DFT results

Within MACE-MPA-0 (machine-learned potential), Mn₃SnC (space group R3̄m) (remark: doubtful) is found to have a formation energy of -0.10 eV/atom. HfZrC₂ (space group Cm) was studied in r²SCAN+rVV10 (remark: doubtful: it includes the strain energy of another functional's geometry), where its formation energy equals -1.13 eV/atom. YAlO₃ (space group Imma) was studied in PW91 (remark: doubtful: it includes the strain energy of another functional's geometry), where its energy relative to the R-3c structure equals -2.55 meV/atom. LuGa₃O₆ (space group Cm) was studied in PBE (remark: without LO-TO splitting), where its highest zone-center phonon frequency equals 752 cm-1. PbF2 (space group Fm-3m) (+4.5% shear strain between [110] and [001]) was studied in r²SCAN, where its static dielectric constant equals 31.6. Measurements on unstrained PbF2 (fluorite, Fm-3m) find a static permittivity of 29 (single crystal, 298 K). Fe7Co4Ni3 (space group P4mm) (+1.5% shear strain between [110] and [001]) was studied in PBEsol, where its calculated band gap equals 0.00 eV. Within PBEsol, Sc₂O₃ (space group P3̄m1) is found to have a formation energy of -3.55 eV/atom. Measurements on Sc2O3 (cubic, Ia-3) find a formation enthalpy of -1908 kJ/mol (298 K). Within rev-vdW-DF2, BaSn₃O₄ (space group Cm) (cell parameters taken from PbSn₃O₄) is found to have a calculated smallest direct gap of 0.979 eV. AgInTe₂ (space group R3m) (biaxially strained by -0.8% in the (112̄0) plane) was studied in PBEsol, where its volume equals 26.5 Å³/atom. Measurements on unstrained AgInTe2 (I-42d) find a volume of 33.02 Å³/atom (diffraction). LaPbAlNbO₆ (space group P4/nmm) was studied in MACE-MPA-0 (machine-learned potential), where its formation energy equals -2.70 eV/atom. face-centered cubic Au was studied in PET-MAD-S 1.6 (machine-learned potential), where its bulk modulus equals 118 GPa. When Au (Fm-3m) is measured, the bulk modulus is 167 GPa (fcc, ultrasonic). Within PET-OMat-S (machine-learned potential), TiNbV₂N₄ (space group P3m1) is found to have a lowest optical phonon at the zone centre (negative if imaginary) of 127.7 cm⁻¹.